Simulation summary

VW3S7Se in #156, +1% (0001) biaxial strain by PBE+D3(BJ) -> volume per atom 17.7 Å3/atom
Ga4NSb3 in #38 by PET-OMat-S (machine-learned potential) -> volume per atom 24.9 Å3/atom
4H-SiC in P63mc, +1% uniaxial strain along [0001] by GFN1-xTB (tight binding) -> volume per atom 11.4 Å3/atom [observed: unstrained SiC (R3m): volume 10.36 Å³/atom (diffraction)]
ordered AlTe0.5Se0.5 in #160 by rVV10 -> volume per atom 28.8 Å3/atom
InGa3Se3S in P3m1, +1% uniaxial strain along [0001] by PBE+D3(BJ) -> volume per atom 25.2 Å3/atom
ordered Ir2Ge0.5Si0.5 in #187, under an applied pressure of 2.5 GPa by PET-MAD-S 1.6 (machine-learned potential) -> volume per atom 13.9 Å3/atom
AuAgPb3 in C2 by PET-MAD-S 1.6 (machine-learned potential) -> volume per atom 26.6 Å3/atom
TiCs2Cl6 in #225 by PBE -> volume per atom 33.4 Å3/atom [observed: volume 29.64 Å³/atom (diffraction)]
CuAu-ordered InGaSb2 in P-4m2, +2% biaxial strain in the (001) plane by r²SCAN -> volume per atom 32.6 Å3/atom
NiPtFeMn in #25, +2% (010) biaxial strain by PET-OMat-S (machine-learned potential) -> volume per atom 13.3 Å3/atom
V2Ti7K2O19 in #12 by PBE+U -> volume per atom 12.3 Å3/atom
ordered Al2.5In0.5N2As in #8 by PET-OMat-S (machine-learned potential) -> volume per atom 15.0 Å3/atom
orthorhombic AgF2 by LDA -> volume per atom 13.0 Å3/atom [observed: volume 13.80 Å³/atom (diffraction)]
RuCo3Ge2Si2 in Cm, -2% biaxial strain in the (001) plane by PBEsol -> volume per atom 12.5 Å3/atom
SrO in #194, P63/mmc before relaxation by PBE+D4 -> volume per atom 17.3 Å3/atom [observed: SrO (Fm-3m): volume 17.19 Å³/atom (298 K, diffraction)]
B2 CoAl in Pm-3m, +2.25% uniaxial strain along [001] by PBEsol -> volume per atom 11.3 Å3/atom
Pd6GeSi2 in P-62m, +3% biaxial strain in the (0001) plane by r²SCAN -> volume per atom 14.6 Å3/atom
ordered Mg0.5Zn0.5O in #8, -0.5% (010) biaxial strain by PBEsol -> volume per atom 11.8 Å3/atom
L12 Ni3Pt in Pm-3m by PBE -> volume per atom 12.2 Å3/atom
ZrHfAl4C5 in #160 by LDA -> volume per atom 11.6 Å3/atom
anti-rutile Ti2N, -0.8% (001) biaxial strain by r²SCAN -> volume per atom 12.2 Å3/atom [observed: unstrained Ti2N (P42/mnm): volume 12.37 Å³/atom (diffraction)]
ordered Mg0.75Zn0.25O in #44 by MACE-MPA-0 (machine-learned potential) -> volume per atom 11.4 Å3/atom
SnTi2Sr3O9 in #123 by SevenNet-l3i5 (machine-learned potential) -> volume per atom 12.8 Å3/atom
Al2ScYO6 in #14, under an applied pressure of 5 GPa by PET-OMAD-S+D3(BJ) (machine-learned potential) -> volume per atom 10.7 Å3/atom